First-principles data

| crystal | space group | case | method | remark | result | experiment |
|---|---|---|---|---|---|---|
| NbS3Se2Ta2Te3W | #156 | -3% biaxial strain in the (0001) plane | r2SCAN | - | N(E) within ~0.4 eV of EF 0.662 states/eV per atom | - |
| Hf3N6Nb2Ti | #12 | +3% uniaxial strain along [001] | TPSS | - | N(E) within ~0.4 eV of EF 0.360 states/eV per atom | - |
| B2Mo5Si T2 phase | - | - | r2SCAN+SOC | - | N(E) within ~0.4 eV of EF 0.583 states/eV per atom | - |
| AsClTa | #164 | - | PBE | - | N(E) within ~0.4 eV of EF 0.444 states/eV per atom | - |
| W3Mo5N8 | P-3m1 | - | PW91 | - | N(E) within ~0.4 eV of EF 0.394 states/eV per atom | - |
| Ti3ZrNb2N6 | P3m1 | at 8 GPa | r2SCAN | - | N(E) within ~0.4 eV of EF 0.406 states/eV per atom | - |
| Ge3Mn5 | #193 | - | PBE | - | N(E) within ~0.4 eV of EF 0.693 states/eV per atom; near-EF spin polarization -16.91 %; max. atomic spin moment ms 3.013 μB | ordered moment 2.35 μB (hexagonal Mn5Si3-type (D8_8), powder, for Mn, 50 K, vibrating sample magnetometry) |
| spinel Cr4CuFeS8 | - | - | vdW-DF-cx | not the ground state | N(E) within ~0.4 eV of EF 0.542 states/eV per atom; near-EF spin polarization 7.11 %; max. atomic spin moment ms 3.171 μB | ordered moment 3.06 μB (powder, for Fe, neutron diffraction) |
| Ga5AlN5P | P3m1 | at 16 GPa | PBEsol+D3(BJ) | - | N(E) within ~0.4 eV of EF 0.063 states/eV per atom | - |
| CrAl5 | P6322 | +1.5% biaxial strain in the (0001) plane, other dimensions held | SCAN | - | N(E) within ~0.4 eV of EF 0.314 states/eV per atom | - |
| antiperovskite MgCCo3 | Pm-3m | no spin | r2SCAN | - | N(E) within ~0.4 eV of EF 0.819 states/eV per atom | - |
| Hf2NbO8Zr | #25 | - | PBEsol | doubtful | N(E) within ~0.4 eV of EF 0.258 states/eV per atom | - |